Computed values

Ba2In2O5 (I4/mmm)
functional: MACE-MPA-0 (machine-learned potential)
energy of formation: -2.05 eV per atom

Ge$_{2}$ZrO$_{6}$ (Immm, orthorhombic)
functional: mBJ
mean electron mass: 0.37 electron masses

CuAu-type In$_{0.5}$Ga$_{0.5}$As
functional: PBE
volume: 26.6 Å³ per atom

Mo$_{3}$Fe$_{3}$GaGe (Pm, monoclinic), lattice parameters set to Mo$_{3}$Fe$_{3}$SnGe values
functional: PBE
net moment: 0.83 μB per atom

HfNb2VO8 (Cmmm), +1.6% uniaxial strain along [001]
functional: PBE
remark: doubtful: the average over energy may be far from the value at the Fermi level itself, and can even change the other way
density of states within about 0.4 eV of the Fermi level: 0.391 states/eV per atom

CdAlS2Cl (P2/m)
functional: MS2
calculated smallest direct gap: 2.042 eV

Fe$_{3}$NiO$_{6}$ (Pc, monoclinic)
functional: r2SCAN
calculated gap between filled and empty bands at the mesh's k-points, which can be wider than the band gap (0 if under 0.1 eV): 0.23 eV

rock-salt zirconium carbide (Fm$\bar{3}$m, cubic)
functional: revPBE
density of states within about 0.2 eV of the Fermi level: 0.153 states/eV per atom
mean Fermi velocity: 5.592 10⁵ m/s
shear modulus (Hill average): 158.0 GPa
Young's modulus (Hill average): 381.1 GPa
elastic constant C11: 444.3 GPa
elastic constant C12: 101.9 GPa
measured: shear modulus 178 GPa (B1, 300 K), Young's modulus 410 GPa (cubic), C11 472 GPa (single crystal, 298 K, carbon-deficient, ZrC0.89 to ZrC0.94), C12 98.7 GPa (single crystal, 298 K, carbon-deficient, ZrC0.89 to ZrC0.94)

Lu2PdGa8 (P4/mmm)
functional: PET-OMat-S (machine-learned potential)
volume: 18.7 Å³ per atom

vacancy-ordered double perovskite potassium hexabromostannate (Fm$\bar{3}$m, cubic), lattice parameters set to K$_{2}$SeBr$_{6}$ values
functional: GLLB-SC
remark: doubtful
hole mass (harmonic mean over directions): 1.159 m_e

Sr$_{2}$NbTiO$_{6}$ (P4/mmm, tetragonal)
functional: PBE
volume: 12.9 Å³ per atom

HfZrSi$_{2}$O$_{8}$ (I$\bar{4}$m2, tetragonal)
functional: LDA
calculated band gap: 4.60 eV

ordered TiSe$_{0.5}$S$_{0.5}$ (Imm2, orthorhombic), -1.5% isotropic strain within the (100) plane
functional: LDA
volume: 14.8 Å³ per atom

WSTe, sheet, strained -1% along both in-plane axes
functional: PBEsol
remark: doubtful
electron affinity: 3.07 eV

W4MnFeB4 (P4/m)
functional: PBEsol
energy of formation: -0.45 eV per atom

WPt (P4/mmm, tetragonal), uniaxial [110] strain of -1.5%
functional: PBE
lattice constant a: 2.730 Å
lattice constant c: 4.167 Å
density: 20.27 g/cm³
mean distance to the nearest neighbour: 2.730 Å
shortest distance from Pt to its first shell of neighbours: 2.730 Å
longest distance from Pt to its first shell of neighbours: 2.856 Å

SnSb$_{2}$Te$_{4}$, sheet, +6% in-plane uniaxial strain perpendicular to the shortest lattice vector
functional: LDA
electron affinity: 5.00 eV

K$_{5}$AuCO (R3m, rhombohedral)
functional: PBE
energy of formation: 0.05 eV per atom

CuBiSbCl (P3m1, trigonal)
functional: PBE+D3(BJ)
remark: doubtful
hole mass (harmonic mean over directions): 0.193 m_e

AlNbO$_{4}$ (aluminum niobate) (P$\bar{4}$m2, tetragonal), at 20 gigapascals
functional: GW (G₀W₀@PBEsol)
calculated band gap: 3.80 eV

Fe$_{3}$Co$_{2}$Ni$_{7}$ (Amm2, orthorhombic), +2% [001] uniaxial strain, lateral dimensions fixed
functional: PBEsol
remark: doubtful
energy relative to the unstrained cell: 4.718 meV/atom

ZrN (F-43m)
functional: PBEsol
volume: 14.9 Å³ per atom
measured: ZrN (Fm-3m): volume 11.99 Å³/atom (diffraction)

Sc$_{2}$Ge$_{2}$Te$_{5}$ (P$\bar{3}$m1, trigonal), -2.25% (0001) biaxial strain, out-of-plane dimension fixed
functional: rev-vdW-DF2
mean distance to the nearest neighbour: 2.885 Å
shortest distance from Sc to its first shell of neighbours: 2.821 Å
longest distance from Sc to its first shell of neighbours: 3.028 Å

ordered Ge$_{0.5}$Si$_{2.5}$N$_{4}$ (Pm, monoclinic), -1% isotropic strain within the (001) plane
functional: HSE06@PBE
calculated band gap: 5.76 eV